Calculated properties

| formula | symmetry | theory | remark | highest-frequency Γ mode without LO–TO splitting [cm-1] | expt. |
|---|---|---|---|---|---|
| 9R-barium ruthenium trioxide | R-3m, #166 | MS2 | without LO-TO splitting | 638 | highest zone-centre phonon 625 cm⁻¹ (9-layer polytype, single crystal, 300 K, Raman scattering) |
| scheelite strontium tungsten oxide | I4<sub>1</sub>/a, #88 | PBEsol | without LO-TO splitting | 915 | highest zone-centre phonon 921 cm⁻¹ (room-temperature Raman scattering) |